Computed values

| Compound | Symmetry | Case | expt. | Functional | Remark | Computed band gap [eV] |
|---|---|---|---|---|---|---|
| CuPS3 | P42/mnm, no. 136 | at 1 GPa | CuPS3 (P42/mnm) at ambient pressure: band gap 2.2 eV (298 K, UV-vis diffuse reflectance) | LDA | - | 1.27 |
| Al4SnRhSc | P4/mmm, no. 123 | +1% biaxial strain in the (100) plane, other dimensions held | - | HISS | - | 0.00 |
| ordered Zr0.75Ti0.25Se2 | Imm2, no. 44 | - | - | GFN1-xTB (tight binding) | - | 0.00 |
| PbHg3SSe3 | P3m1 | -1.5% biaxial strain in the (0001) plane | - | vdW-DF | - | 0.20 |
| Ni2RhTa | P4/mmm, no. 123 | - | - | r²SCAN | - | 0.00 |
| γ-Nb4N3 | - | - | NbN0.75 (alloy): band gap 0 eV (metallic, no gap) | optPBE-vdW | - | 0.00 |
| AuPF6 | C2/c | - | - | HSE | - | 4.23 |
| CoIn4 | Ibam, no. 72 | on the lattice of Mg4Co | - | GGA-PBEsol | - | 0.00 |
| NiPt | R-3m, no. 166 | spins ferromagnetic | Pt0.5Ni0.5 (alloy, disordered fcc, Fm-3m): band gap 0 eV (a metal, no gap) | WC | - | 0.00 |
| Hg2ZnTe3 | P-3m1 | - | - | HSE | - | 0.00 |
| Mn3As | P6322, no. 182 | - | - | HSE | not the ground state | 0.00 |
| Pb3O4 | Pbam | +1% uniaxial strain along [100] | unstrained Pb3O4 (red lead, P42/mbc): band gap 2.14 eV | HSEsol+SOC | - | 1.96 |